In the lab, GeO2 (P3221) shows a = 4.987, c = 5.652 Å (alpha-quartz type, 300 K, diffraction) and a density of 4.228 g/cm³ (α-quartz type, 298 K). DFT (PBEsol) predicts that hexagonal germanium(IV) oxide has a lattice constant a of 4.980 Å, a c-axis length of 5.717 Å, a volumetric mass density of 4.245 g/cc, a nearest-neighbor distance averaged over all atoms of 1.769 Å and a min. internuclear distance of 1.769 Å.

DFT (PBEsol) gives the (11-20) surface of CoAgCu [P3m1] (4.0 Å film) (remark: not the ground state) a nearest-neighbor distance averaged over all atoms of 2.434 Å, a z_max − z_min of the slab's atomic positions of 2.922 Å and a min. internuclear distance of 2.097 Å.

PBE0@PBE gives AlAs2In2P [Cm] a calculated band gap of 1.73 eV.

In the lab, bulk AlCu (body-centered orthorhombic) shows a band gap of 0 eV (metallic, no gap). r2SCAN+D4 gives the (11-20) surface of AlCu [P-6m2] (slab thickness = 8.3 Å) a calculated band gap of 0.00 eV.

r2SCAN+rVV10 predicts that a 2D form of aluminium tribromide (AlBr3) [C2/m] (3 ML) has a cleavage energy of 0.21 J/m2.

MACE-MPA-0 (machine-learned potential) gives the (11-20) surface of CoNi2Si6 [P-3m1] (slab thickness = 7.6 Å) a surface energy per unit area of 1.31 J/m2.

PBE+D3(BJ) gives As substituting for Se (site 1 of 6) in HfZrSnSe6 [P3m1] (1 in 24) a substitution energy of 1.50 eV.

DFT (PBEsol) predicts that the (11-20) surface of TiCuAl3 [P3m1] (4.2 Å film) has a nearest-neighbor distance averaged over all atoms of 2.553 Å, a z_max − z_min of the slab's atomic positions of 2.422 Å and a min. internuclear distance of 2.504 Å.

In experiments on Ta2O5 (phase not stated), the band gap is 4.0 eV (n-type). HSE06@PBE predicts that the (0 1 0) surface of ditantalum pentoxide (Ta2O5) [Pmmn] (slab thickness = 19.7 Å) has a calculated band gap of 2.90 eV.

DFT (r2SCAN) predicts that a neutral Ti vacancy (site 2 of 2) in ZrTi3Si8 [Amm2] (36-atom cell) has an average outward relaxation of the first-neighbor shell around the defect of -0.093 Å and a max. displacement of host atoms of 0.182 Å.

vdW-DF-C09 gives a neutral hydrogen interstitial defect in ordered W0.25Mo0.75Se1.25Te0.75 [P3m1] (36-atom host supercell, chemical potentials taken from the elemental phases) (remark: doubtful: it includes the strain energy of another functional's geometry) a formation energy E_f of 0.54 eV.

MACE-MPA-0 (machine-learned potential) gives the (0001) surface of Co3Nb [P63/mmc] (slab thickness = 8.3 Å) a surface energy per unit area of 2.16 J/m2.